First-principles data

Calculations on a (100)-oriented slab of BiAu2Pd2 (thickness ≈ 14 Å, indices referred to the ordered cell) with DFT-LDA yield a DOS near EF (about ±0.2 eV) of 0.525 states/eV per atom.
Calculations on the (10-10) Nb3Ti3GeSi2 surface in P-62m (t_film = 11.8 Å) with rev-vdW-DF2 yield a DOS near EF (about ±0.2 eV) of 0.878 states/eV per atom.
Calculations on the (11-20) surface of Ag3Te in P63/mmc (9.2 Å film) with HSE06 hybrid DFT yield a DOS near EF (about ±0.2 eV) of 0.198 states/eV per atom.
Calculations on the (1 0 0) Sc3AsTe surface in P2_1/m (t_film = 6.4 Å) with DFT-LDA yield a DOS near EF (about ±0.2 eV) of 1.353 states/eV per atom.
Calculations on the (11-20) surface of LaIrGe in P63/mmc (4.3 Å film) with HISS (remark: doubtful) yield a DOS near EF (about ±0.2 eV) of 0.421 states/eV per atom.
Calculations on a (10-10) film of Sc3Pt2Ga3 (about 12 Å thick (on the ordered crystal's own axes), with Ir for the outermost Pt) with BEEF-vdW yield a DOS near EF (about ±0.2 eV) of 0.586 states/eV per atom.
With MVS, we obtain for the (001) surface of In2VO5 in Cmcm (5.1 Å film) a DOS near EF (about ±0.2 eV) of 0.488 states/eV per atom, a spin polarization near EF of 86.50 % and a maximum site-projected spin moment of 0.786 μB.
Calculations on Ga2Ti2Hf in P4/mbm with SG4 yield a DOS near EF (about ±0.2 eV) of 1.005 states/eV per atom.
Calculations on a (101)-oriented slab of SnRh2Y3 (film thickness ~10 Å, plane indexed on the ordered lattice, Co replacing the outermost Rh atoms) with BLYP yield a DOS near EF (about ±0.2 eV) of 0.671 states/eV per atom.
Calculations on 9R Li in R-3m with HSE06 hybrid DFT yield a DOS near EF (about ±0.2 eV) of 0.404 states/eV per atom and a Fermi-surface average of vF of 9.407 10⁵ m/s.
Calculations on a (100)-oriented slab of Ni2Pt4Co3 (thickness ≈ 8 Å, indices referred to the ordered cell) with r2SCAN meta-GGA yield a DOS near EF (about ±0.2 eV) of 0.882 states/eV per atom, a spin polarization near EF of -59.09 % and a maximum site-projected spin moment of 2.179 μB.
Calculations on the (11-20) V2NbC2 surface in R-3m (t_film = 10.5 Å) with r2SCAN meta-GGA yield a DOS near EF (about ±0.2 eV) of 0.571 states/eV per atom.
With mBEEF, we obtain for SnCaLi in P-6m2 a DOS near EF (about ±0.2 eV) of 0.382 states/eV per atom.
With DFT (PBEsol), we obtain for the (11-20) CuRh3 surface in R-3m (t_film = 4.0 Å) a DOS near EF (about ±0.2 eV) of 1.935 states/eV per atom.
With SG4, we obtain for the (1 1 0) AuTaHf2 surface in P4/mmm (t_film = 11.8 Å) a DOS near EF (about ±0.2 eV) of 0.931 states/eV per atom.
With PBEsol+SOC, we obtain for CuPr2O4 in I4/mmm a DOS near EF (about ±0.2 eV) of 1.930 states/eV per atom, a maximum site-projected spin moment of 1.640 μB and a maximum on-site orbital magnetic moment (absolute value) of 1.349 μB. Experimentally, it has an ordered moment of 0.4 μB (for Cu, at a low temperature, by neutron scattering).